r²SCAN run on Co2Ni3Be4Si2 [Immm], (100) surface finished: surface energy = 2.25 J/m2
r²SCAN+rVV10 run on orthorhombic SrSc4Ru2Sn [Cmcm, orthorhombic] finished: net moment = 0.00 μB/atom
r²SCAN+rVV10 run on orthorhombic CuIrTe2 (201) surface [Pnnm, orthorhombic] finished: surface energy = 0.59 J/m2
r²SCAN run on orthorhombic Al2Se3 [Cmc21, orthorhombic] finished: volume = 25.6 Å³/atom; vs expt.: Al2Se3 (Cc): volume = 24.63 Å³/atom (diffraction)
r²SCAN run on Mg7MnInGa7Al8O32 [P1] (remark: the magnetic order is undecided) finished: largest atomic moment = 4.10 μB, magnetisation = 0.11 T, lead of parallel spins over the best other order = 0.0 meV per magnetic atom
r²SCAN run on monoclinic RuIrTe4 [P21/c, monoclinic] finished: density = 9.89 g/cm³, cohesive energy = 4.07 eV/atom, states at Fermi level = 0.65 per eV per atom
r²SCAN+rVV10 run on tetragonal Cs2Sr2Ta3O10 [I4/mmm, tetragonal] finished: energy of formation = -3.09 eV/atom
r²SCAN+rVV10 run on tetragonal ZnAl2SnSb4 [I-4, tetragonal] finished: volume = 30.1 Å³/atom
r²SCAN+rVV10 run on rhombohedral BaSrCdMoO6 [R-3, rhombohedral] finished: volume = 13.9 Å³/atom
G₀W₀@r²SCAN run on Ca2CdO3 [C2/m], start: r²SCAN finished: least direct gap by G0W0 from r2SCAN = 4.65 eV, excess of the least direct gap over the band gap by G0W0 from r2SCAN = 0.30 eV
r²SCANh run on rhombohedral Mg11Al6Ti6O32 [R-3m, rhombohedral] finished: net moment = 0.00 μB/atom
r²SCAN run on triclinic Pt10As3Te17 [P1, triclinic] finished: shear modulus = 28 GPa, Young's modulus = 70 GPa
r²SCAN+U+rVV10 run on monoclinic Cu(HSO4)2 [P21/c, monoclinic] finished: energy of formation = -1.28 eV/atom
r²SCAN+U run on monoclinic SrLaNiTaO6 [Pc, monoclinic] finished: density = 7.40 g/cm³, energy above competing phases = -6 meV/atom
r²SCAN run on triclinic KPbBiTeO6 [P1, triclinic] finished: bulk modulus = 51 GPa
r²SCAN run on G-phase Ta6Co16Si7 (100) surface finished: surface energy = 2.98 J/m2